Calculations on C$_{12}$H$_6$Cl$_2$N$_4$O$_5$ [P$\bar{1}$, No. 2] with r2SCAN+rVV10 yield a volume of 11.7 Å³/atom.

Calculations on PaNaCsCl$_6$ [P$\bar{3}$1c, No. 163] with r2SCAN+rVV10 yield a volume of 36.1 Å³/atom.

With r²SCAN, we obtain for Nb$_2$LaBa$_3$O$_9$ [P$\bar{3}$m1, No. 164] a volume of 15.6 Å³/atom.

Calculations on InRhTm$_4$ [F$\bar{4}$3m, No. 216] with r²SCAN yield a volume of 25.0 Å³/atom.

Calculations on AgRu$_2$Sc$_3$ [P4/mmm, No. 123] with r²SCAN yield a volume of 17.5 Å³/atom.

With r²SCAN, we obtain for CrIn$_2$TeO$_8$ [Cmmm, No. 65] a volume of 11.7 Å³/atom.

With r2SCAN+rVV10, we obtain for Eu$_2$TlSe$_3$ [Immm, No. 71] a volume of 28.9 Å³/atom.

Calculations on La4SnAs2S [P2/m] with r2SCAN+rVV10 yield a volume of 29.9 Å³/atom.

Calculations on Au$_2$Pd$_5$Mn [Pbam, No. 55] with r²SCAN yield a volume of 15.5 Å³/atom.

With r2SCAN+rVV10, we obtain for ScCeSb [I4/mmm, No. 139] a volume of 27.9 Å³/atom.

Calculations on VPbTeO$_6$ [P$\bar{3}$1c, No. 163] with r²SCAN yield a volume of 13.8 Å³/atom.

With r²SCAN, we obtain for Pd$_3$NiBa$_2$Sb$_4$ [P$\bar{4}$m2, No. 115] a volume of 24.1 Å³/atom.

With r²SCAN, we obtain for CaMg4Ag2 [Cmmm] a volume of 23.1 Å³/atom.

Calculations on PdV$_2$C [P6$_3$/mmc, No. 194] with r²SCAN yield a volume of 11.7 Å³/atom.

Calculations on Al$_8$Ir$_2$Ti [Immm, No. 71] with r²SCAN yield a volume of 15.3 Å³/atom.

Calculations on BaSm2Sc2O7 [P42/mnm] with r²SCAN yield a volume of 14.0 Å³/atom.

Calculations on Sc$_3$AsTe$_2$ [C2/m, No. 12] with r²SCAN yield a volume of 23.8 Å³/atom.

In experiments on Yb7Ni4InGe12 (P4/m), the volume is 18.43 Å³/atom (293 K, diffraction). Calculations on Yb7Ni4InGe12 [P4/m] with r²SCAN yield a volume of 18.6 Å³/atom.

Calculations on AgPd$_3$Hf$_2$ [P4mm, No. 99] with r²SCAN yield a volume of 17.2 Å³/atom.

Calculations on NbTaCrO$_6$ [P4$_2$nm, No. 102] with r2SCAN+U yield a volume of 11.2 Å³/atom.

With r2SCAN+rVV10, we obtain for YGeTe$_4$ [Cmc2$_1$, No. 36] a volume of 31.8 Å³/atom.

Calculations on Ga$_8$AgPd$_2$ [C2/m, No. 12] with r²SCAN yield a volume of 17.8 Å³/atom.

With r²SCAN, we obtain for BaRb$_4$Ge$_3$O$_9$ [C2, No. 5] a volume of 18.4 Å³/atom.

With r²SCAN, we obtain for Zn$_{16}$CoLa$_2$ [R3m, No. 160] a volume of 16.1 Å³/atom.

Calculations on BiIn$_2$Mg$_2$ [P$\bar{1}$, No. 2] with r2SCAN+rVV10 yield a volume of 24.9 Å³/atom.

Calculations on Ir$_7$Rh$_5$ [C2/m, No. 12] with r²SCAN yield a volume of 14.0 Å³/atom.

With r2SCAN+rVV10, we obtain for Tl$_4$FrBr$_5$ [Immm, No. 71] a volume of 38.6 Å³/atom.

With r²SCAN, we obtain for NpCe$_4$O$_{10}$ [I4/mmm, No. 139] a volume of 13.4 Å³/atom.

Calculations on Pt$_2$TiScSr [I$\bar{4}$m2, No. 119] with r²SCAN yield a volume of 22.1 Å³/atom.

Calculations on Ga$_3$Zn$_2$Mg$_2$ [C2/m, No. 12] with r²SCAN yield a volume of 17.8 Å³/atom.

With r2SCAN+rVV10, we obtain for C13H14O7 [C2/c] a volume of 8.7 Å³/atom.

Calculations on AuCuTi$_2$ [P4mm, No. 99] with r²SCAN yield a volume of 15.5 Å³/atom.